First-principles data

Li2CuPb (F-43m)
functional: PET-OMat-S (machine-learned potential)
polycrystalline P-wave velocity: 3.312 km/s
speed of sound (shear waves, polycrystal): 1.858 km/s
Debye temperature derived from elastic moduli: 240.4 K

B2PSb (#160), -1.5% uniaxial strain along [0001]
functional: GGA-PBEsol
polycrystalline P-wave velocity: 7.512 km/s
speed of sound (shear waves, polycrystal): 4.703 km/s
Debye temperature derived from elastic moduli: 633.1 K

cubic Laves phase SrAl2
functional: PET-OMAD-S (machine-learned potential)
polycrystalline P-wave velocity: 5.323 km/s
speed of sound (shear waves, polycrystal): 3.235 km/s
Debye temperature derived from elastic moduli: 374.6 K

Heusler LuNi2Sn (Fm-3m)
functional: PET-OMAD-S (machine-learned potential)
polycrystalline P-wave velocity: 4.119 km/s
speed of sound (shear waves, polycrystal): 2.000 km/s
Debye temperature derived from elastic moduli: 266.9 K

GaB3P4 (#215)
functional: PET-OMAD-S (machine-learned potential)
polycrystalline P-wave velocity: 8.700 km/s
speed of sound (shear waves, polycrystal): 5.245 km/s
Debye temperature derived from elastic moduli: 725.6 K

TiWIrAl (#216)
functional: PET-MAD-S 1.6 (machine-learned potential)
polycrystalline P-wave velocity: 4.710 km/s
speed of sound (shear waves, polycrystal): 2.041 km/s
Debye temperature derived from elastic moduli: 279.1 K

B2 TaMo, on the lattice of WMo
functional: EAM (force field)
polycrystalline P-wave velocity: 5.198 km/s
speed of sound (shear waves, polycrystal): 2.572 km/s
Debye temperature derived from elastic moduli: 341.8 K

cubic Mg2Si
functional: GGA-PBEsol
polycrystalline P-wave velocity: 7.668 km/s
speed of sound (shear waves, polycrystal): 4.813 km/s
Debye temperature derived from elastic moduli: 571.2 K
experiment: Debye temperature = 450 K

Ni3Si (#221)
functional: PET-OMAD-S (machine-learned potential)
polycrystalline P-wave velocity: 6.854 km/s
speed of sound (shear waves, polycrystal): 3.646 km/s
Debye temperature derived from elastic moduli: 556.1 K

NbRu2Al (#225), at 12 GPa
functional: PET-OMAD-S (machine-learned potential)
polycrystalline P-wave velocity: 6.966 km/s
speed of sound (shear waves, polycrystal): 3.831 km/s
Debye temperature derived from elastic moduli: 531.5 K

SrCa3 (Pm-3m)
functional: GGA-PBEsol
polycrystalline P-wave velocity: 3.602 km/s
speed of sound (shear waves, polycrystal): 1.928 km/s
Debye temperature derived from elastic moduli: 182.7 K

LiZnP (#216)
functional: PET-OMAD-S (machine-learned potential)
polycrystalline P-wave velocity: 6.109 km/s
speed of sound (shear waves, polycrystal): 3.795 km/s
Debye temperature derived from elastic moduli: 502.8 K

zinc-blende AlP (F-43m), -1.5% biaxial strain in the (001) plane
functional: GGA-PBEsol
polycrystalline P-wave velocity: 8.005 km/s
speed of sound (shear waves, polycrystal): 4.372 km/s
Debye temperature derived from elastic moduli: 533.7 K
experiment: unstrained AlP (F-43m): Debye temperature = 687 K (300 K)

NaCl-type LaSb
functional: MACE-MPA-0 (machine-learned potential)
polycrystalline P-wave velocity: 3.869 km/s
speed of sound (shear waves, polycrystal): 2.267 km/s
Debye temperature derived from elastic moduli: 228.0 K
experiment: Debye temperature = 190 K (NaCl type, single crystal)

NbVIr6 (#225)
functional: GGA-PBEsol
polycrystalline P-wave velocity: 5.892 km/s
speed of sound (shear waves, polycrystal): 3.488 km/s
Debye temperature derived from elastic moduli: 475.3 K

half-Heusler MgPdSb (#216)
functional: PET-OMAD-S (machine-learned potential)
polycrystalline P-wave velocity: 4.220 km/s
speed of sound (shear waves, polycrystal): 2.027 km/s
Debye temperature derived from elastic moduli: 247.9 K
experiment: Debye temperature = 282 K (polycrystal, calorimetric, low-temperature heat capacity)